Simulation summary

## Rh_2 on Si(111):CH3, one CH3 per outermost Si atom, lowest-energy geometry found, no chemical reaction with the support
HSE06+D3(BJ)//r²SCAN+rVV10 results
remark: the same calculation in r2SCAN+rVV10 missed its lab check; may include a change of the surface itself; rests on an intact structure that is metastable against reacting with the surface; the program warned about an electronic state
cohesive energy per atom of the adsorbed cluster, including its bonding to the surface, vs. free atoms (positive = bound): 1.84 eV

## PdCu4 (P42/m)
r2SCAN results
lattice parameter a: 5.822 Å
c: 7.205 Å
experiment: a = 5.826, c = 7.328 Å (diffraction)

## Ti on Mo's site beside a vacancy of S in free-standing monolayer 2H-MoS2
HSE06 results
remark: such sites, shapes and spins missed their lab check
total spin magnetisation (q = +1): 1 μB
minimum Ti–S distance for defect charge +1: 2.30 Å
net Bader charge of Ti in the +1 charge state: 1.70 e
total spin magnetisation (q = 0): 0.0 μB
minimum Ti–S distance for defect charge 0: 2.28 Å
net Bader charge of Ti in the 0 charge state: 1.69 e

## a-MoO3 surface (4.1 OH nm⁻²) representing the native oxide of molybdenum, reaction O-H* + RuO4 → O-RuO3(OH)*, supercell area of 1.46 nm²
r²SCAN+rVV10 results
remark: not checked against measurements; one patch of a glass that a learned potential made
reaction energy to the adsorbed products, relative to the separated reactants: 0.32 eV

## InGaZnO4 (No. 10), rhodium-on-gallium substitution, Ga and Zn ordered in rows, charge +2, atom: Zn with 5 O at 1.95 to 2.27 Å, 3.4 Å from the defect
HSE06 ΔSCF on r²SCAN geometries results
remark: such values missed their lab check, which had only other elements
Zn 2p BE shift vs. pristine crystal: 0.91 eV

## H/Ge(100)-(2×1) (1 ML, one H per dimer atom), surface Ge atom (bonded to H and 3 Ge; level with the surface's top heavy atom; one of 8 alike)
r²SCAN on r²SCAN+rVV10 geometries results
ground-state q_Bader(Ge): 0.30 e
Bader charge on core-ionised Ge, counting the hole's positive charge: 0.00 e

## Zr-substituted ZnO (P63mc, Zn-site dopant fraction 6.25%, dopant concentration 2.6×10²¹ cm⁻³), periodic charge-neutral doping, pristine r2SCAN lattice constants, SOC not included
TASK on r²SCAN geometries results
remark: the same calculation in HSE06 missed its lab check
ΔEBM (pristine host, rigid-band model, equal electron density): 2.733 eV
electron effective mass from the plasma frequency (undoped host, rigid bands, same n): 0.668 m_e
unscreened ħω_p (undoped host, rigid bands, same electron concentration): 3.31 eV

## OH-covered SiO2 (0001) surface (α-quartz model) with 9.7 silanediol-type hydroxyls per nm², counted as OH, etch step (*O)2SiF2 + HCOOH(g) → (*O)SiF2(OCHO) + *OH (HCOOH breaking the Si-O back bond), cell area 1.44 nm²
r²SCAN+rVV10 results
ZPE correction to Ea (from the adsorbed state): -0.04 eV
ZPE correction to ETS (referenced to separated reactants): 0.03 eV
ZPE contribution to the adsorption energy of the unreacted adsorbed state: 0.07 eV
ΔE_ZPE for the reaction, from isolated reactants to product: 0.04 eV

## Ir atom occupying an Ta site in amorphous TaC, unweighted average over sites
PBEsol on r²SCAN geometries results
remark: not checked against measurements; a learned potential made the glass; some hops don't start from their lowest state; sites were chosen for an easy hop of the host's atom
energy barrier for hopping into an adjacent Ta vacancy: 0.72 eV

## aqueous cleavage of the Si-H bond of Si(SiH3)(CH3)(OH)-H (a cluster model of silicon with carbon) by OH⁻, 3 added explicit waters, c(etchant) = 1 mol/L, along the associative path
DLPNO-CCSD(T)/CBS//B3LYP-D4 plus ωB97M-V/SMD solvation results
remark: this method missed its lab check; the change with temperature is unreliable
log₁₀(k_TST/s⁻¹) per bond (80 °C, [etchant] = 1 M): 2.8

## one Ga atom on free-standing graphene with a single C vacancy, where it lands
r²SCAN+rVV10 results
remark: this method missed its lab check
vertical distance from the sheet midplane: 1.06 Å

## reaction MoO2Br2* + B* → MoO2Br* + BBr* on the Mo(111) surface
harmonic transition-state theory on r²SCAN+rVV10//rev-vdW-DF2 results
remark: the same calculation in rev-vdW-DF2 missed its lab check on barriers; only an estimate, as no saddle converged; a reactant or product has no intact minimum
log10 of the forward rate constant in site⁻¹ s⁻¹ at 200 °C and unit coverages: 1.0
log10 of the forward rate constant in site⁻¹ s⁻¹ at 300 °C and unit coverages: 3.0
log10 of the forward rate constant in site⁻¹ s⁻¹ at 400 °C and unit coverages: 4.4

## bare Si(001)-2×1 surface, reaction PH3(g) → PH2* + H* (dissociative adsorption; PH2 goes to the Si atom and H to the Sb atom) at the two atoms of one dimer (bare Si and bare Sb), surface supercell of 2.36 nm²
RPBE//r²SCAN+rVV10 results
remark: r2SCAN+rVV10 missed its lab check on barriers; the adsorbed state is at another site
activation barrier relative to the adsorbed state: 1.32 eV

## surface reaction Al(CH3CH(CH2)CH3)(CH3)(ads) → Al(CH3CH(CH2)CH3)(ads) + CH3(ads) on the Al termination of Al3Ti(110)
RPBE//rev-vdW-DF2 results
remark: no saddle, as the path falls straight to the products
Ea along the proposed path (from the adsorbed reactant): 0.17 eV

## fluorinated bixbyite In2O3(111), with 10.1 F per nm², band of the In-F stretch of F bonded to In (one mode per cell), simulation cell of 1.8 nm²
PBEsol results
remark: not checked against measurements; one of several forms of this termination; noisy force constants
IR intensity per cell with the field normal to the surface: 23 km/mol

## aqueous conversion of [Mn(NH3)3(H2O)3]²⁺ (octahedral, sextet) to [Mn(NH3)3(H2O)]²⁺ (tetrahedral, sextet), H₂O(l) used to balance the equation
PBE0-D3(BJ)/SMD//B3LYP-D4 with no outer waters results
remark: not checked against measurements
ΔG° at 25 °C: 12.9 kJ mol⁻¹